DFT results

compound  space group  case  experiment  method  remark  result
Be₃HgTe₄  P4̄3m  -1.5% biaxial strain parallel to (110)  -  PBEsol  -  elastic strain energy 3.808 meV/atom; mean biaxial stress (tension positive) -1.634 GPa
tetragonal silver thiogallate  -  -4.5% biaxial strain parallel to (001), zero out-of-plane strain  unstrained AgGaS2 (chalcopyrite, I-42d): band gap = 2.55 eV  HSE06  -  calculated E_g (direct) 2.516 eV
Zr3N2  R-3m  -  -  PBEsol  -  V/N 14.2 Å^3/atom
monoclinic zirconium molybdate  C2/c  uniaxially strained by -1.6% along [010]  unstrained ZrMo2O8 (C2/c): volume = 13.00 Å³/atom (diffraction)  PET-OMat-S (machine-learned potential)  -  V/N 13.4 Å^3/atom
Hf3Pt2SSe9  P3m1  +0.5% uniaxial strain along [1-100]  -  r2SCAN+rVV10  -  V/N 23.7 Å^3/atom
ZrNbMo  P3m1  -  -  PET-OMAD-S (machine-learned potential)  -  G_H 43.53 GPa; aggregate Young's modulus Y (VRH) 118.7 GPa; single-crystal elastic constant C11 204.1 GPa; single-crystal elastic constant C12 137.7 GPa; single-crystal elastic constant C13 114.9 GPa; single-crystal elastic constant C33 176.2 GPa
Ba₂CrO₄  I4/mmm  -  -  r2SCAN  -  aggregate shear-wave velocity V_S 2.539 km/s; Debye temperature from elastic constants 345.2 K
ScAsS₃Se  P1  -  -  HSE06  -  calculated E_g (direct) 1.872 eV
TiRh₇  Fm3̄m  +3% biaxial strain parallel to (001)  -  HSEsol  -  DOS within ~0.2 eV of E_F 0.824 states/eV per atom; elastic strain energy 32.39 meV/atom; mean biaxial stress (tension positive) 12.20 GPa
copper(I) nitride (Cu₃N)  Pm3̄m  +1.5% biaxial strain parallel to (001)  -  PBEsol  -  elastic strain energy 5.551 meV/atom; mean biaxial stress (tension positive) 4.305 GPa
Nb4InC2Se  P-6m2  -  -  r2SCAN-L  -  DOS within ~0.2 eV of E_F 0.426 states/eV per atom
PbO2  I4/m  -  PbO2 (tetragonal, P42/mnm): formation enthalpy = -277.4 kJ/mol (298 K)  SevenNet-0+D3(BJ) (machine-learned potential)  -  formation energy -0.86 eV/atom
Ba₃Al₃Ge₂SbO₁₄  P321  with the lattice vectors of Ba₃Ga₃Ge₂SbO₁₄  -  r2SCAN  -  average nearest-neighbor distance 1.898 Å; average nearest-neighbor distance at the 4-coordinate Al site 1.791 Å
titanium nitride (TiN)  -  -  -  PBEsol+DMFT  -  maximum long-time d-shell magnetic moment in the paramagnetic phase 0.097 μB; largest unscreened (instantaneous) d-shell local moment 1.426 μB; quasiparticle mass enhancement 1/Z 1.183
Ba₂CdH₆  Fm3̄m  with the lattice vectors of Ba₂MgH₆  -  DD-RSH-CAM  -  calculated energy band gap 3.04 eV
bixbyite gallium(III) oxide  -  -  Ga2O3 (C2/m): static permittivity = 10 (approximate)  r2SCAN  -  static dielectric constant 12.4
TaPd₂  Cmcm  -  TaPd2 (Immm): volume = 15.36 Å³/atom (diffraction)  r2SCAN-L  doubtful  V/N 16.0 Å^3/atom
Ca₂In₂O₅  I4̄2m  -  -  HLE16  -  ⟨ε_∞⟩ 3.468; directionally averaged long-wavelength refractive index 1.862; linear birefringence (e-ray index minus o-ray index) 0.062
V₂Ga₃  C2/m  with the lattice vectors of V₂Al₃  -  HSE06  -  DOS within ~0.2 eV of E_F 0.240 states/eV per atom
CuAuAg4  C2/m  -  -  r2SCAN+SOC  -  V/N 16.4 Å^3/atom
antimony nitride (SbN)  C2/m  -  -  rev-vdW-DF2  doubtful  calculated energy band gap 1.19 eV
ScInN₂  R3m  -  -  PBEsol  -  wavenumber of the lowest-lying optical phonon at the Brillouin zone centre (negative if imaginary) 106.4 cm⁻¹; ⟨ε_∞⟩ 7.104; direction-averaged lattice contribution to the thermal conductivity at room temperature 60.44 W/mK; 300 K lattice thermal conductivity (LTC) transverse to the c axis 72.28 W/mK; lattice thermal conductivity in the c direction at room temperature 36.76 W/mK; directionally averaged lattice thermal conductivity at room temperature without isotope scattering 60.74 W/mK
MgWRh₂  P4/mmm  -  -  PBEsol  -  formation energy -0.32 eV/atom
Hf4Ta4SiGe3  Amm2  -  -  MACE-MPA-0 (machine-learned potential)  -  V/N 18.2 Å^3/atom